Within r2SCAN+D3(BJ), rhombohedral AgGaSeTe [R3m, No. 160] is found to have a computed band gap of 0.00 eV.
Within B3PW91, rhombohedral Si3Ge5 [R3m, No. 160] is found to have a computed smallest direct gap of 1.661 eV.
Within GGA-PBEsol, monoclinic MnTaO4 (manganese tantalum oxide) [P2/c, No. 13] is found to have a volume of 10.8 Å³ per atom.
NpNi2Ge2 [P4/mmm] (+1% uniaxial strain along [001]) was studied in HSE, where its density of states within about 0.4 eV of the Fermi level equals 0.647 states/eV per atom and its largest spin moment on one atom equals 3.235 μB.
Cu3Pd3C2 [R32] (on the lattice of Cu3Ni3C2) was studied in GGA-PBEsol, where its mean distance to the nearest neighbour equals 1.913 Å and its mean distance from the Pd site to its 2 nearest neighbours equals 1.958 Å.
rhombohedral AgCuCl6 (silver copper chloride) [R-3, No. 148] (at 1.5 GPa) was studied in HSE (remark: doubtful), where its computed band gap equals 0.34 eV.
monoclinic La4As2SSe2 [C2/m, No. 12] (uniaxial [010] strain of -1%) was studied in HSE, where its computed band gap equals 0.00 eV.
B3 BeTe (uniaxial [110] strain of -1.2%) was studied in GFN1-xTB (tight binding), where its energy relative to the unstrained cell equals 1.460 meV/atom and its uniaxial stress, positive in tension equals -1.854 GPa.
Within PBEsol+D3(BJ), orthorhombic CH4N2O [P21212, No. 18] (at 2 GPa) (remark: without LO-TO splitting) is found to have a highest zone-center phonon of 3443 cm⁻¹.
Within DFT-LDA, WTi2Al3 [Amm2] is found to have a density of states within about 0.2 eV of the Fermi level of 0.718 states/eV per atom.
Within GGA-PBEsol, SrCu2GeS4 [P3221] (+3% uniaxial strain along [11-20]) is found to have a volume of 20.3 Å³ per atom. When unstrained SrCu2GeS4 (P32) is measured, the volume is 20.81 Å³/atom (diffraction).
Within GGA-PBEsol, monoclinic intermetallic Pt2Cu3Au3 [Pm, No. 6] (33% unlike-species pairs, Pm ordering) is found to have a density of states within about 0.2 eV of the Fermi level of 0.388 states/eV per atom and an energy relative to the P2/m order with 67% unlike pairs of 45.70 meV/atom.
CoRh [Pnma] was studied in GGA-PBEsol, where its bulk modulus equals 238 GPa.
cubic perovskite LaFeO3 was studied in r²SCAN, where its volume equals 11.8 Å³ per atom. Experimentally, LaFeO3 (Pnma) has a volume of 12.11 Å³/atom (diffraction).
Within GGA-PBEsol, Ti3Ag3Au [Cmcm] (Cmcm order with 56% unlike pairs) is found to have a density of states within about 0.4 eV of the Fermi level of 0.667 states/eV per atom, a spin polarisation near the Fermi level of 8.03 % and a largest spin moment on one atom of 0.310 μB.
Within TPSS, SrCaNi8Sn4 [I422] (remark: doubtful: it includes the strain energy of another functional's geometry) is found to have a formation energy of -0.34 eV per atom.
Within PBEsol+DMFT, tetragonal Pb4MnSe4Te [I-4, No. 82] is found to have a largest lasting moment of a d shell in the paramagnet of 4.750 μB and a largest instantaneous moment of a d shell of 4.777 μB.
tetragonal AgZnTaO4 (silver zinc tantalum oxide) [I-4, No. 82] was studied in LAK, where its computed band gap equals 2.33 eV.
Within GGA-PBEsol, monoclinic Ag2InSeS2 [Cc, No. 9] (+1% (001) biaxial strain) is found to have an energy relative to the unstrained cell of 1.122 meV/atom and a mean in-plane stress, positive in tension of 0.830 GPa.
Within GGA-PBEsol, D03 Mn3Si (+1% (001) biaxial strain, out-of-plane dimension fixed) (remark: doubtful) is found to have a density of states within about 0.2 eV of the Fermi level of 0.933 states/eV per atom, a mean Fermi velocity of 1.794 10⁵ m/s, a spin polarisation near the Fermi level of 78.91 %, a largest spin moment on one atom of 2.352 μB, a magnetocrystalline anisotropy (positive for an easy axis) of -0.003 meV/atom and a magnetocrystalline anisotropy per volume (positive for an easy axis) of -0.038 MJ/m³. When unstrained Mn3Si (DO3, Fm-3m) is measured, the ordered moment is 0.19 μB (for Mn, A,C site).
monoclinic intermetallic InAg2SnBi [C2/m, No. 12] was studied in GGA-PBEsol, where its bulk modulus equals 62 GPa.
Within GGA-PBEsol, stannite Cu2HgSnSe4 [I-42m] (+1.2% biaxial strain in the (001) plane) is found to have an energy relative to the unstrained cell of 1.193 meV/atom and a mean in-plane stress, positive in tension of 0.683 GPa.
hexagonal intermetallic ScHfNi4Al2 [P-6m2, No. 187] was studied in HSE, where its elastic constant C33 equals 198.4 GPa, its elastic constant C44 equals 42.15 GPa, its Poisson's ratio (Hill average) equals 0.343, its longitudinal speed of sound in a polycrystal equals 5.316 km/s, its transverse speed of sound in a polycrystal equals 2.598 km/s and its elastic Debye temperature equals 357.7 K.
chalcopyrite AgAlSe2 [I-42d, No. 122] was studied in r²SCAN, where its elastic Debye temperature equals 218.3 K.